We ran PET-OMAD-S (machine-learned potential) on PbMg4S3Se2 (I4mm) (remark: without LO-TO splitting) and found that its highest phonon wavenumber at q = 0 (without LO–TO splitting) is 342 cm-1. When ErNiO2 (R-3m) is calculated with HSE06 (remark: not the ground state), the net magnetization is 0.5 μ_B/atom. When Hg6S4SeTe (Cm) is calculated with HSE06, the calculated band gap is 0.0 eV. We ran WC on Ag2InSeS2 (Cc) (+3% biaxial strain in the (001) plane) (remark: doubtful: the average over energy may be far from the value at the Fermi level itself, and can even change the other way) and found that its electronic DOS in a window of about ±0.4 eV centered on the Fermi energy is 0.494 states/eV per atom. When ReO3-type ScF3 is calculated with LDA+SOC, the calculated band gap is 6.1 eV. As measured, unstrained SrTaNO2 (alloy, I4/mcm) has a band gap of 2.11 eV. We ran GW (G₀W₀@PBEsol) on SrTaNO2 (Ima2) ((001) biaxial strain, ε = -4.5%) and found that its calculated minimum direct energy gap is 1.795 eV. When Rh4CuZnGa2 (P4/mmm) is calculated with PET-MAD-S 1.6 (machine-learned potential), the ΔEf is -0.6 eV atom⁻¹. We ran r2SCAN on MoPt3 (I4/mmm) and found that its average volume per atom is 15 Å3/atom. When CoTi2Si2 (C2/m) is calculated with optB88-vdW (remark: doubtful: it includes the strain energy of another functional's geometry), the ΔEf is -0.7 eV atom⁻¹. We ran LDA on CsBaP (P4/nmm) (remark: doubtful) and found that its electron effective mass m* is 0.81 mₑ. When HgIn2PbI3Cl (P-1) (ordered P1 structure with 47% unlike-atom pairs) is calculated with PBEsol, the ΔEf is -0.6 eV atom⁻¹. In experiments on Ne (Fm-3m), the band gap is 21.58 eV (at an unstated temperature, by optical transmission, on a film). We ran mTASK on Ne (Fm-3m) and found that its calculated band gap is 19.0 eV. We ran HSE06+D3 on SbSe2 (C2/m) (+2% biaxial strain in the (001) plane, other dimensions held) (remark: doubtful: the result may have an error that comes from the set-up or the analysis) and found that its largest Se–ligand distance in the first coordination shell is 2.898 Å. When Ti3Au (Pm-3m) (cell parameters taken from Ti3Cu) is calculated with BLYP, the electronic DOS in a window of about ±0.2 eV centered on the Fermi energy is 1.622 states/eV per atom and the average electron speed at the Fermi level is 1.912 10⁵ m/s. When Mn3Ge (hexagonal kagome, antiferromagnetic, P63/mmc) is measured, the bulk modulus is 65.9 GPa (single crystal, 300 K, resonant ultrasound spectroscopy). We ran PBEsol on Mn3Ge (Pm-3m) and found that its B0 is 217 GPa. We ran r2SCAN on Sr2NiO3F (P4/nmm) and found that its length of lattice vector a is 3.737 Å, its cell length c is 13.31 Å, its ρ_calc is 5.375 g/cc and its average nearest-neighbor distance is 2.161 Å.